Calculated properties

PBEsol+D3 run on Ge1 N8 Sn3 Zn4 (P1), at p = 15 GPa finished: mean atomic volume = 11.9 Å3/atom
PET-OMat-S (machine-learned potential) run on Al4 As3 B1 Sb2 (Cm), in the unit cell of Ga4BAs3Sb2 finished: min. optical phonon freq. at Γ (imag. as negative) = 68.77 cm⁻¹
PET-OMat-S (machine-learned potential) run on Ag3TeSe3Br (R3m) finished: G_Hill = 10.64 GPa, Young's modulus (Voigt–Reuss–Hill average) = 28.51 GPa, elastic constant C11 = 49.72 GPa, elastic constant C12 = 25.09 GPa, elastic constant C13 = 17.94 GPa, elastic constant C33 = 46.79 GPa
HSE06 run on Mo3 Ru5 (P-6m2) finished: calculated energy gap = 0.00 eV
HSE06+D3(BJ) run on Pt5S3Se5Te2 (P3m1), at 8 GPa finished: calculated energy gap = 0.00 eV
PET-OMAD-S+D3(BJ) (machine-learned potential) run on Lu1 O8 Sc1 V2 (I-4m2) finished: G_Hill = 54.57 GPa, Young's modulus (Voigt–Reuss–Hill average) = 146.6 GPa, highest Gamma-point phonon wavenumber of the calculated cell = 902.8 cm⁻¹, ΔE_mix vs. I41/amd ScVO4 and I41/amd LuVO4 = 6.653 meV per atom, Voigt-Reuss-Hill Poisson ratio ν_VRH = 0.343, longitudinal wave speed c_L in a polycrystal = 6.633 km s⁻¹
PBEsol run on YTiZr (P3m1), on the lattice of YScZr finished: mean nearest-neighbor separation = 3.089 Å, mean distance between the titanium site and the 12 closest atoms = 3.221 Å
PBEsol run on Cd3 S6 Se1 Zn4 (R3m) finished: elastic constant C13 = 45.37 GPa, elastic constant C33 = 122.3 GPa, elastic constant C44 = 21.12 GPa, Voigt-Reuss-Hill Poisson ratio ν_VRH = 0.338, longitudinal wave speed c_L in a polycrystal = 4.608 km s⁻¹, transverse acoustic velocity v_T in polycrystalline form = 2.279 km s⁻¹
PBEsol+D3 run on beta-cristobalite SiO2 (I-42d) (remark: doubtful: it relaxed to a cell whose proportions differ from the given one's by over 8%) finished: relative total energy (P41212 phase taken as zero) = 9.62 meV per atom
PBEsol run on NbB2 (P63/mmc) (remark: without LO-TO splitting) finished: highest optical phonon frequency at Γ = 878 cm⁻¹
PET-OMat-S+D3(BJ) (machine-learned potential) run on As2 Cs1 K1 Mg2 (P4mm) finished: elastic constant C44 = 9.04 GPa, Voigt-Reuss-Hill Poisson ratio ν_VRH = 0.243, longitudinal wave speed c_L in a polycrystal = 3.506 km s⁻¹, transverse acoustic velocity v_T in polycrystalline form = 2.043 km s⁻¹, elastic Debye temperature θ_D = 221.2 K
BEEF-vdW run on Bi3 Br1 O4 (P4/mmm) finished: elastic Debye temperature θ_D = 232.8 K
r2SCAN run on ordered Rb0.5Li0.5Br (Immm) (remark: doubtful) finished: directional harmonic mean hole mass ⟨1/m_h*⟩⁻¹ = 1.220 m_0
SCAN run on N1 Zr2 (P42/mnm), in the unit cell of Ti2N finished: calculated energy gap = 0.00 eV
r2SCAN+D3(BJ) run on C1 La1 S1 (C2/m) finished: orientationally averaged electronic relative permittivity ε_r,∞ = 5.867, direction-averaged n(0) = 2.422
HISS run on Al1 Mo1 Zn2 (P4/mmm), shear strain of +1.5% between the [100] and [001] directions finished: min. optical phonon freq. at Γ (imag. as negative) = 175.3 cm⁻¹
LDA run on Ag1 Cu1 Mg1 Zr1 (F-43m) finished: density of states within about 0.2 eV of the Fermi energy = 0.449 states/eV per atom, mean magnitude of the group velocity on the Fermi surface = 4.761 10⁵ m/s
rVV10 run on Hf1 S8 V2 W1 (Pmm2) finished: mean atomic volume = 19.2 Å3/atom
PBEsol0 run on ordered Mg0.8Zn0.2O (I4/m) finished: calculated direct band gap = 6.573 eV
PBEsol run on C1 Si2 Sr1 Ta2 (P4/mmm), in the unit cell of SrMo2Si2C finished: ρ(300 K) = 46.4 μΩ-cm
HSE06 run on Cd1 Cu1 Ti1 Zn1 (Pmmm) finished: mean atomic volume = 16.0 Å3/atom
PET-OMat-S (machine-learned potential) run on Ag1 Al1 S2 (P-4m2) finished: mean atomic volume = 21.6 Å3/atom [observed: Ag1 Al1 S2 (P3m1): volume 18.14 Å³/atom (diffraction)]
r2SCAN run on O2 Sc1 (C2/m), +3% axial strain in the [100] direction (remark: without LO-TO splitting) finished: highest optical phonon frequency at Γ = 947 cm⁻¹
PBEsol+D3(BJ) run on Ag1 Br8 Cu1 Ga2 (C2) finished: formation enthalpy = -0.86 eV per atom
r2SCAN run on Br6 Cs1 Mg1 Sb1 (P312), at p = 1.5 GPa (remark: without LO-TO splitting) finished: highest optical phonon frequency at Γ = 259 cm⁻¹
LAK run on Ba2BO3Cl (P-3m1) (remark: doubtful: it includes the strain energy of another functional's geometry) finished: formation enthalpy = -3.09 eV per atom
GFN1-xTB (tight binding) run on ordered AlP0.75Sb0.25 (I-42m) finished: mean atomic volume = 22.0 Å3/atom
HSE06 run on Cu2 Ga1 In1 Se4 (I-4) finished: calculated direct band gap = 1.098 eV
LDA run on In1 Nb3 (Cmmm) finished: density of states within about 0.2 eV of the Fermi energy = 0.957 states/eV per atom
PBEsol run on As3 Ga4 In3 P4 (R3m) finished: mean atomic volume = 23.5 Å3/atom
r2SCAN+rVV10 run on Au2 Mg3 Sc3 (P-62m), in the unit cell of Mg3Sc3Rh2 finished: density of states within about 0.2 eV of the Fermi energy = 0.721 states/eV per atom
HSE06 run on Co2 Hf1 Si2 (Fmmm) finished: density of states within about 0.4 eV of the Fermi energy = 0.288 states/eV per atom